{"formula": "CuCl2", "sg": "P4/mmm", "xc": "PBE+D3(BJ)", "volume [Å³/atom]": 25.0, "experiment": "CuCl2 (C2/m): volume = 21.92 Å³/atom (diffraction)"}
{"formula": "Ge2SeTe", "sg": "R-3m", "case": "at 1.5 GPa", "xc": "PBEsol", "volume [Å³/atom]": 22.9}
{"formula": "AgCu₄As₃S₄", "sg": "Pm, No. 6", "case": "(001)-plane biaxial strain: -1.5%", "xc": "PBE", "volume [Å³/atom]": 19.9}
{"formula": "ScYAl₂N₄", "sg": "Pm, No. 6", "xc": "PBEsol", "volume [Å³/atom]": 13.1}
{"formula": "Co₂Cu₂AlGaAs₂", "sg": "Pm, No. 6", "case": "(100)-plane biaxial strain: +1.2%", "xc": "PET-OMat-S (machine-learned potential)", "volume [Å³/atom]": 14.2}
{"formula": "HgZn2SeTe2", "sg": "I-4m2", "xc": "PET-OMat-S (machine-learned potential)", "volume [Å³/atom]": 29.7}
{"formula": "Ba₂MnVO₆", "sg": "Pmm2, No. 25", "xc": "PBEsol", "volume [Å³/atom]": 12.1}
{"formula": "CdHg₂Te₃", "sg": "Imm2, No. 44", "xc": "RPBE", "volume [Å³/atom]": 37.1}